First-principles data

triclinic Ni3O6U (No. 2) by r2SCAN+rVV10 => average volume per atom 11.2 Å³/atom
orthorhombic thallium(III) fluoride (No. 62) by r²SCAN => average volume per atom 12.5 Å³/atom; vs measured: volume = 12.40 Å³/atom (diffraction)